DFT results

* Ga$_4$In$_2$PAs$_5$ (Pmm2, No. 25), ε_[001] = -1.2%, uniaxial: GW (G0W0@r2SCAN) calculated E$_g$ 1.15 eV
* MgZn4Se2Te3 (I-4m2), -1.2% uniaxial strain along [001]: HISS+SOC calculated E$_g$ 2.18 eV
* zircon-type TiSiO$_4$: PBEsol calculated E$_g$ 2.77 eV
* Ga$_2$AuCuS$_4$ (I$\bar{4}$, No. 82): M06-2X calculated E$_g$ 4.70 eV
* Cd2CuZnO4 (P-42m): HSEsol (remark: doubtful) calculated E$_g$ 1.58 eV
* IrPbNaH$_6$ (P3m1, No. 156): DSH+SOC calculated E$_g$ 3.18 eV
* pyrite-type ZnO$_2$, (110)-plane biaxial strain: -0.5%: r2SCAN+D4 calculated E$_g$ 2.88 eV [observed: ZnO2 (Pa-3): band gap 4.6 eV (nanostructure, optical absorption)]
* W$_2$AlC$_2$ (Immm, No. 71): HSE06 calculated E$_g$ 0.00 eV
* ZnMg$_2$Te$_3$ (P6$_3$/mcm, No. 193): r²SCAN calculated E$_g$ 1.36 eV
* MoNbSi$_4$C$_6$ (P3m1, No. 156): HSE06 calculated E$_g$ 0.00 eV
* α-O (C2/m), at 1.5 GPa: r2SCAN+D3(BJ)+SOC calculated E$_g$ 2.06 eV
* Ni$_2$ZrSi$_2$ (I4/mmm, No. 139), +2.4% equibiaxial strain in (001), other strain components zero: WC calculated E$_g$ 0.00 eV
* Y$_2$SrF$_8$ (C2/m, No. 12), ε_[001] = -1%, uniaxial: optB86b-vdW calculated E$_g$ 7.15 eV
* naquite (FeSi): HSE12 (remark: doubtful: the k-points may have missed a band edge, or a crossing of bands) calculated E$_g$ 1.97 eV [observed: band gap 0.07 eV (cubic B20, single crystal, 10 K, infrared reflectivity with Kramers-Kronig analysis)]
* Al$_6$Fe$_3$Ti$_2$Hf (Imm2, No. 44): PBEsol calculated E$_g$ 0.47 eV
* B$_3$N$_2$As (I$\bar{4}$m2, No. 119): HSE06 calculated E$_g$ 1.74 eV
* K2NiF4-type ZnRb$_2$F$_4$: r2SCAN+D3(BJ) calculated E$_g$ 5.09 eV
* Ni2In-type SrF$_2$: DD-r2SCANH calculated E$_g$ 11.04 eV
* AlBP$_2$ (Pmn2$_1$, No. 31), ε_[001] = +0.8%, uniaxial: HSE06 calculated E$_g$ 1.29 eV
* V$_4$CN$_3$ (P2/m, No. 10): LDA calculated E$_g$ 0.00 eV
* Ge3Pb3C2 (Pmm2): HSE06 calculated E$_g$ 0.00 eV
* HgSrAsH (P3m1, No. 156): revTPSS calculated E$_g$ 0.39 eV
* SrLi$_2$Na$_2$P$_2$ (R$\bar{3}$m, No. 166): AK13 calculated E$_g$ 2.64 eV
* Ta$_4$CN$_3$ (Pm, No. 6): HSE06 calculated E$_g$ 0.00 eV
* RhBa$_4$AsCl$_2$ (P2/m, No. 10): sX-LDA calculated E$_g$ 0.77 eV
* Sn$_4$Sr$_2$Te$_5$S (C2/m, No. 12): HSE06 calculated E$_g$ 0.89 eV
* In2STe2 (Imm2): r2SCAN+D3(BJ) calculated E$_g$ 1.49 eV
* CoCu5 (P2/m): r²SCAN calculated E$_g$ 0.00 eV
* ordered Rb$_{0.5}$K$_{0.5}$O (C2/c, No. 15): r2SCANh calculated E$_g$ 3.58 eV
* Ag$_2$NaRbSe$_2$ (P$\bar{3}$m1, No. 164): M05-2X calculated E$_g$ 3.50 eV
* In$_3$Sc$_2$YS$_6$ (C2/m, No. 12), with the lattice vectors of YSc$_2$In$_3$Se$_6$: B1WC calculated E$_g$ 1.40 eV
* HgLu (Pm$\bar{3}$m, No. 221), with the lattice vectors of LiHg: LDA calculated E$_g$ 0.00 eV